Calculated properties

vdW-DF-cx predicts that LuNi2B2C (I4/mmm) has an isotropic shear modulus of 77.0 GPa, an isotropic Young's modulus of 205 GPa, an isotropic Poisson's ratio of 0.331, an elastic constant C11 of 289 GPa, an elastic constant C12 of 174 GPa and an elastic constant C13 of 142 GPa. In experiments on it, the C11 is 293.9 GPa (77 K, ultrasonic phase method) and the C12 is 163.4 GPa (77 K, ultrasonic phase method).
revPBE+D3 gives TiBe12 (I4/mmm) an isotropic shear modulus of 168 GPa, an isotropic Young's modulus of 363 GPa, an isotropic Poisson's ratio of 0.0825, an elastic constant C11 of 428 GPa, an elastic constant C12 of -12.7 GPa and an elastic constant C13 of 29.8 GPa. Experimentally, it has a shear modulus of 128 GPa (D2b), a Young's modulus of 282 GPa (D2b) and a Poisson's ratio of 0.099 (D2b).
BLYP gives C49 zirconium disilicide an isotropic shear modulus of 78.1 GPa, an isotropic Young's modulus of 189 GPa, an isotropic Poisson's ratio of 0.208, an elastic constant C11 of 202 GPa, an elastic constant C12 of 62.4 GPa and an elastic constant C13 of 65.2 GPa. Experimentally, it has a Young's modulus of 262.82 GPa (293 K) and a Poisson's ratio of 0.22.
BLYP predicts that hcp hafnium (P6<sub>3</sub>/mmc, No. 194) has an isotropic shear modulus of 48.9 GPa, an isotropic Young's modulus of 127 GPa, an isotropic Poisson's ratio of 0.294, an elastic constant C11 of 167 GPa, an elastic constant C12 of 66.7 GPa and an elastic constant C13 of 69.2 GPa. In the lab, Hf (P63/mmc) shows a shear modulus of 55.8 GPa (single crystal, Hill average of measured single-crystal constants), a Young's modulus of 141 GPa (293 K), a Poisson's ratio of 0.29 (298 K), a C11 of 190.1 GPa (single crystal), a C12 of 77.2 GPa (hcp, single crystal, 298 K, contains 4.1 mass% Zr) and a C13 of 66.1 GPa (single crystal, 298 K).